crystal & space group & system & method & remark & result & experiment \\
\hline
SiO2 & P6222 & - & WC & - & mean atomic volume 13.8 Å³ per atom & volume = 13.23 Å³/atom (diffraction) \\
AsGaP$_2$ & - & sheet, uniaxial strain ε$_{xx}$ = +0.75%, x ∥ shortest lattice vector & PET-OMAD-S+D3(BJ) (machine-learned potential) & - & strain energy per atom 0.263 meV atom⁻¹; σ$_{2D}$ (uniaxial, tensile positive) 0.424 N/m & - \\
ordered Cd$_{0.5}$Hg$_{0.5}$Se$_{0.25}$Te$_{0.75}$ & No. 8 & - & RPBE & - & ΔH$_f$ -0.41 eV per atom & - \\
cubic calcium titanium oxide & - & - & PBE & - & lowest Γ-point phonon frequency excluding acoustic modes (imaginary reported as negative) -148.5 1/cm & - \\
Cd$_2$HgS$_2$Se & No. 156 & - & LDA & doubtful: the gap is so narrow that the bands may be crossed or inverted & calculated bandgap energy 0.02 eV & - \\
TaNbN & P4/nmm & -1.6% uniaxial strain along [110] & SevenNet-0 (machine-learned potential) & doubtful: it relaxed to a cell whose proportions differ from the given one's by over 8% & strain energy per atom 1.769 meV atom⁻¹; tension-positive uniaxial stress -2.624 GPa & - \\
GeO$_8$Si$_2$Zr & No. 5 & C2 atomic arrangement with 50% mixed pairs & MACE-MPA-0+D3(BJ) (machine-learned potential) & - & mean atomic volume 14.8 Å³ per atom & - \\
FeSi-type RuSi & P213 & - & r²SCAN & - & Voigt–Reuss–Hill shear modulus 112.4 GPa; isotropic Young's modulus in the Voigt–Reuss–Hill (VRH) scheme 288.5 GPa; C$_{11}$ 321.8 GPa; C$_{12}$ 172.8 GPa; C$_{44}$ 148.0 GPa & - \\